We ran DFT (r2SCAN) on silicon(IV) selenide [I-42d] (at a pressure of 6 GPa) and found that its cell volume per atom is 22.2 Å^3/atom. Measurements on SiSe2 (Ibam) at ambient pressure find a volume of 28.28 Å³/atom (diffraction).
We ran r2SCAN+D3(BJ)-ATM on sulfurous oxychloride [P2₁/m] and found that its cell volume per atom is 24.5 Å^3/atom.
We ran r2SCAN+D3(BJ) on SrCu₃Ga [I4mm] and found that its cell volume per atom is 17.7 Å^3/atom.
When Li₂ThSnSe₄ [P2/m] (-3% biaxial strain parallel to (001)) is calculated with DFT (PBEsol), the cell volume per atom is 23.0 Å^3/atom.
We ran MACE-MPA-0 (machine-learned potential) on Cd₃InGa₂Sb₃S₃ [Cm] and found that its cell volume per atom is 29.1 Å^3/atom.
When VMo₅Ge₂ [P-4m2] is calculated with DFT (r2SCAN), the cell volume per atom is 14.7 Å^3/atom.
We ran DFT (PBEsol) on Ti₃Fe₂Zn [P4/mmm] (at a pressure of 5 GPa) and found that its cell volume per atom is 12.9 Å^3/atom.
We ran PET-OMAD-S (machine-learned potential) on TiAlC2 [P4/mmm] and found that its cell volume per atom is 9.8 Å^3/atom.
When HgMg3Se4 [Amm2] is calculated with SevenNet-0+D3(BJ) (machine-learned potential), the cell volume per atom is 26.7 Å^3/atom.
When ordered In₂GeTe₀.₅S₀.₅ [I-4] is calculated with SOGGA, the cell volume per atom is 29.4 Å^3/atom.
We ran WC on Nb₃B₄ [Immm] and found that its cell volume per atom is 10.3 Å^3/atom. Measurements on it find a volume of 10.97 Å³/atom (diffraction).
When NaRhF6 [R-3] (-1.6% biaxial strain in the (0001) plane) is calculated with AM05, the cell volume per atom is 14.5 Å^3/atom.